Computed values

Crystal  Symmetry  System  Functional  Remark  Result  experimental value
IrTiP  F-43m, no. 216  at 2 GPa  DFT-r2SCAN  -  V/N 15.9 Å³ per atom  -
WZn2MgN4  I-42m, no. 121  -  DFT-PBEsol  -  single-crystal elastic constant C33 189.5 GPa; single-crystal elastic constant C44 80.71 GPa; Poisson's ratio (Hill) 0.316; longitudinal wave velocity of the polycrystalline aggregate 5.922 km s⁻¹; shear sound speed (polycrystalline) 3.070 km s⁻¹; Debye temperature derived from elastic moduli 442.9 K  -
VAl5  P6322  -  DFT-r2SCAN  -  bulk modulus K 118 GPa  -
A15 Nb3Sn  Pm-3n  -1.6% uniaxial strain along [001]  DFT-PBEsol  -  V/N 18.1 Å³ per atom  unstrained Nb3Sn (Pm-3n): volume = 18.42 Å³/atom (diffraction)
AlGa5As4Sb2  P3m1, no. 156  -  CAM-B3LYP+SOC  -  theoretical bandgap 2.52 eV  -
Au2ZnCaBa  I-4m2, no. 119  -  r²SCAN-L  doubtful: it includes the strain energy of another functional's geometry  formation enthalpy -0.61 eV per atom  -
Cs2SI4  I4/mmm  -  SCAN+rVV10  -  formation enthalpy -1.13 eV per atom  -
TiRu2Al3  P4/mmm  -  PET-OMat-S (machine-learned potential)  -  single-crystal elastic constant C44 98.24 GPa; Poisson's ratio (Hill) 0.274; longitudinal wave velocity of the polycrystalline aggregate 6.241 km s⁻¹; shear sound speed (polycrystalline) 3.480 km s⁻¹; Debye temperature derived from elastic moduli 472.4 K  -
HgRbCsTe  F-43m, no. 216  -  WC  -  electron band mass 0.31 mₑ  -
WPt4Al3  P4/mmm  -  EAM (force field)  doubtful: it relaxed to a cell whose proportions differ from the given one's by over 8%  G_VRH 48.09 GPa; modulus of elasticity (Hill average) 132.6 GPa; single-crystal elastic constant C11 269.4 GPa; single-crystal elastic constant C12 130.8 GPa; single-crystal elastic constant C13 158.2 GPa; single-crystal elastic constant C33 206.8 GPa  -
B3N2P  Imm2, no. 44  -1% (100) biaxial strain  DFT-r2SCAN  -  lowest optical phonon frequency at Γ (imaginary shown as negative) 383.0 1/cm; average κL at 300 K 176.7 W m⁻¹ K⁻¹; isotropic average of the lattice thermal conductivity tensor at 300 K in the absence of isotopic disorder 199.3 W m⁻¹ K⁻¹  -
ZnCoLu  Imma, no. 74  -  DFT-HSE06  -  N(E) within ~0.2 eV of EF 0.368 states/eV per atom; G_VRH 31.39 GPa; modulus of elasticity (Hill average) 85.70 GPa; Poisson's ratio (Hill) 0.365; longitudinal wave velocity of the polycrystalline aggregate 3.779 km s⁻¹; shear sound speed (polycrystalline) 1.741 km s⁻¹  -
Ca2SCl2  R-3m  -  PET-OMat-S+D3(BJ) (machine-learned potential)  -  formation enthalpy -2.54 eV per atom  -
Sn4TiS4Se6  P3m1  +2.25% biaxial strain in the (0001) plane, other dimensions held  HISS  -  theoretical bandgap 1.41 eV  -
NiSi2  Fm-3m, no. 225  -  DFT-r2SCAN  -  lowest optical phonon frequency at Γ (imaginary shown as negative) 318.0 1/cm  -
InScO  R-3m, no. 166  -  SevenNet-0 (machine-learned potential)  doubtful: it relaxed to a cell whose proportions differ from the given one's by over 8%  lowest optical phonon frequency at Γ (imaginary shown as negative) 15.39 1/cm  -
ZrSc4Al  P4/mmm, no. 123  -  MACE-MPA-0 (machine-learned potential)  -  G_VRH 35.12 GPa; modulus of elasticity (Hill average) 87.78 GPa; single-crystal elastic constant C11 115.2 GPa; single-crystal elastic constant C12 5.00 GPa; single-crystal elastic constant C13 50.95 GPa; single-crystal elastic constant C33 84.68 GPa  -
Ga2SrGe2O8  P-3, no. 147  -  AK13  -  electron band mass 0.59 mₑ  -
Zn3LiTlO4  Cm, no. 8  -  HSE06+BSE  -  refractive index at 589 nm including excitonic effects 2.499  -
MgScNi  I4mm  -  WC  -  N(E) within ~0.2 eV of EF 0.620 states/eV per atom; mean Fermi speed 4.352 10⁵ m/s  -
Sr5Mg  P-6m2  -  r²SCAN+SOC  -  formation enthalpy 0.06 eV per atom  -
Ta2BaK2O7  I4/mmm, no. 139  at 16 GPa  MACE-MPA-0 (machine-learned potential)  without LO-TO splitting  highest phonon wavenumber at q = 0 (without LO–TO splitting) 874 1/cm  -
GaInAsBi  P3m1, no. 156  in the unit cell of GaInAsSb  DFT-r2SCAN  without LO-TO splitting  highest phonon wavenumber at q = 0 (without LO–TO splitting) 260 1/cm  -
AlGa2ScSb4  C2/m, no. 12  -  DFT-PBEsol  -  lowest optical phonon frequency at Γ (imaginary shown as negative) 40.07 1/cm  -